First-principles data

| Formula | Symmetry | Case | Functional | Remark | Result | observed |
|---|---|---|---|---|---|---|
| MnPtSe4 | C2/m, no. 12 | - | TM | not the ground state; doubtful: it includes the strain energy of another functional's geometry | energy of formation -0.4 eV/atom | - |
| In2PAs (100) surface | Pca2_1, no. 29 | 10.9 Å film | HSE06 | - | ionization energy 5.3 eV | - |
| AgNCO | Cmcm, no. 63 | Cl_O, 12.5% Cl | HISS | - | calculated widest gap near the Fermi level 3.168 eV; calculated gap between filled and empty levels 0.617 eV; net spin moment of the cell 1 μB; largest spin moment on one atom 0.312 μB | undoped AgNCO (Cmcm): optical gap = 4.0 eV (optical) |
| BeCdSe2 | Pmn2_1, no. 31 | - | HSE06 | - | mean electron mass 0.18 m_e | - |
| Rb2AgVSe4 | Fddd, no. 70 | - | r2SCAN | - | lattice constant a 6.010 Å; lattice constant b 13.90 Å; lattice constant c 24.11 Å; density 4.258 g/cm³; mean distance to the nearest neighbour 2.636 Å; shortest distance between two atoms 2.305 Å | a = 5.995, b = 13.7, c = 23.927 Å (diffraction, on the paper's own axes) |
| NiAl3 | Pnma, no. 62 | Ag_Ni, 1 in 8 | HSE06 | - | density of states within about 0.4 eV of the Fermi level 0.230 states/eV per atom | - |
| Hf3NbS8 | P-3m1, no. 164 | Br_S (site 3 of 4), 1 in 24 | rVV10 | - | substitution energy 0.3 eV | - |
| GeI2 | R-3m | sheet, 3 layers | HSE06 | - | calculated smallest direct gap 2.764 eV; hole mass (harmonic mean over directions) 1.244 m_e | bulk GeI2 (P-3m1): band gap = 2.59 eV (optical measurement) |